DFT results

LDA predicts that Bi1 Na1 O3 [R-3c, rhombohedral] has a volume per atom of 13.1 Å3/atom. Experiment gives Bi1 Na1 O3 (R-3) a volume of 14.30 Å³/atom (diffraction).
GGA-PBE predicts that Cu2GaAlO4 [P2/m] (at 5 GPa) has a volume per atom of 10.5 Å3/atom.
GGA-PBE predicts that Ge1 Ni1 [Pm-3m, cubic] has a volume per atom of 13.2 Å3/atom. In the lab, Ge1 Ni1 (Pnma) shows a volume of 13.40 Å³/atom (diffraction).
PET-OMat-S (machine-learned potential) predicts that Na2Mn2AsSb [P4mm] (+1.2% uniaxial strain along [110]) (remark: doubtful: it relaxed to a cell whose proportions differ from the given one's by over 8%) has a volume per atom of 20.4 Å3/atom.
PET-MAD-S 1.6 (machine-learned potential) predicts that Ta2 Zr1 [I4/mmm, tetragonal] (+3% uniaxial strain along [001]) has a volume per atom of 19.9 Å3/atom.
vdW-DF gives Fe1 Li2 O2 [P-3m1, trigonal] a volume per atom of 9.3 Å3/atom.
GGA-PBEsol gives Ga2SbP2As [Imm2] a volume per atom of 22.3 Å3/atom.
LDA gives C1 Ge3 Nb2 Si2 [Cmm2, orthorhombic] a volume per atom of 16.1 Å3/atom.